Within DFT (PBEsol), ordered Ge₀.₂₅Si₀.₇₅O₂ (Immm) (biaxially strained by +3% in the (010) plane) is found to have a mean atomic volume of 8.7 A^3/atom.
Within DFT (r2SCAN), AlScCu₂O₄ (C2/m) (uniaxial strain ε = -0.5% along [010]) is found to have a mean atomic volume of 11.3 A^3/atom.
Within DFT (PBEsol), CuCs₂F₄ (I4/mmm) (pressurized to 2 GPa) is found to have a mean atomic volume of 17.5 A^3/atom.
Within EAM (force field), Co2Ag (I4/mcm) is found to have a mean atomic volume of 14.5 A^3/atom.
TiNbN₂ (P4/mmm) (biaxially strained by -1% in the (100) plane) was studied in MACE-MPA-0 (machine-learned potential), where its mean atomic volume equals 10.2 A^3/atom.
ordered Mg₀.₇₅Cd₀.₂₅Te (P-43m) was studied in PET-MAD-S 1.6 (machine-learned potential), where its mean atomic volume equals 34.1 A^3/atom.
Within DFT (LDA), Cd2STe (R-3m) is found to have a mean atomic volume of 23.0 A^3/atom.
B1 lithium bromide (pressurized to 6 GPa) was studied in DFT (r2SCAN), where its mean atomic volume equals 17.5 A^3/atom. Measurements on LiBr (Fm-3m) at ambient pressure find a volume of 20.81 Å³/atom (diffraction).
β-diantimony tetroxide (C2/c) was studied in PET-MAD-S 1.6 (machine-learned potential), where its mean atomic volume equals 12.9 A^3/atom. Experimentally, SbO2 (C2/c) has a volume of 12.66 Å³/atom (diffraction).
Within PET-OMAD-S (machine-learned potential), tetragonal WSi2 (I4/mmm) (+1.2% uniaxial strain along [110]) is found to have a mean atomic volume of 13.5 A^3/atom. In experiments on unstrained WSi2 (I4/mmm), the volume is 13.48 Å³/atom (diffraction).
Cu2In2S3Se (C2) was studied in DFT (PBEsol), where its mean atomic volume equals 21.6 A^3/atom.
WNbS₂Se₂ (Pm) (uniaxial strain ε = +0.75% along [010]) was studied in PBE+D3(BJ), where its mean atomic volume equals 19.3 A^3/atom.
zinc-blende Si₀.₅Sn₀.₅ was studied in GFN1-xTB (tight binding), where its mean atomic volume equals 27.5 A^3/atom.
Within DFT (PBEsol), HgSTe4 (Pmmn) is found to have a mean atomic volume of 29.7 A^3/atom.
Within PET-OMAD-S (machine-learned potential), ordered ScGa₀.₅Al₀.₅O₃ (P-6m2) (pressurized to 12 GPa) is found to have a mean atomic volume of 10.1 A^3/atom.
CoKCs₂F₅ (P4/mbm) was studied in PBE+U, where its mean atomic volume equals 23.1 A^3/atom.